{"compound": "AgAu3S8", "space_group": "Amm2", "method": "rev-vdW-DF2", "computed band gap [eV]": 0.0}
{"compound": "YGa3N4", "space_group": "Cmmm", "method": "LDA", "computed band gap [eV]": 0.0}
{"compound": "CaCo2O4", "space_group": "Pmmn", "method": "r2SCAN+rVV10", "computed band gap [eV]": 1.8}
{"compound": "BaMgTe2O7", "space_group": "Ama2", "system": "under uniaxial strain of -1.5% in the [100] direction", "method": "PBEsol", "computed band gap [eV]": 2.1}
{"compound": "LaLuAl2O6", "space_group": "R32", "method": "PBE0@PBE", "remark": "doubtful", "computed band gap [eV]": 7.8}
{"compound": "Hf2CTa", "space_group": "Imm2", "method": "LAK", "computed band gap [eV]": 0.0}
{"compound": "KLaCrO3", "space_group": "C2", "system": "+1.6% (001) biaxial strain", "method": "HSE06", "computed band gap [eV]": 2.4}
{"compound": "H3TeCCl3", "space_group": "P21/c", "system": "-2% uniaxial strain along [010]", "method": "HSE06@PBE", "computed band gap [eV]": 4.0}
{"compound": "InAlO3", "space_group": "R3", "system": "-1% biaxial strain in the (0001) plane", "method": "PBEsol+D3", "computed band gap [eV]": 2.7}
{"compound": "Cs2CuAlCl6", "space_group": "Fm-3m", "system": "cell parameters taken from Cs2CuAlBr6", "method": "PBE+D4+U", "computed band gap [eV]": 2.1}
{"compound": "Ba2SnTiO6", "space_group": "P4/mmm", "system": "under uniaxial strain of +1% in the [100] direction", "method": "LDA", "computed band gap [eV]": 1.8}
{"compound": "CaIn2Si2", "space_group": "P4mm", "system": "under uniaxial strain of +0.5% in the [001] direction", "method": "r²SCAN", "computed band gap [eV]": 0.0}
{"compound": "BaSnF6", "space_group": "R-3", "system": "+0.75% (0001) biaxial strain", "method": "mBJ", "computed band gap [eV]": 7.8}
{"compound": "Th2Sb2SeS", "space_group": "P2_1/m", "system": "external pressure of 3 GPa", "method": "PBEsol", "computed band gap [eV]": 0.0}
{"compound": "CuPt-ordered Ga2PAs", "system": "R3m ordered phase, 50% dissimilar pairs", "measured": "Ga2PAs (alloy, F-43m): band gap 2.0 eV (300 K)", "method": "HSE06", "computed band gap [eV]": 1.6}
{"compound": "MoSSe", "system": "sheet, +2% biaxial strain in its plane", "method": "HSE06@PBE", "computed band gap [eV]": 1.6}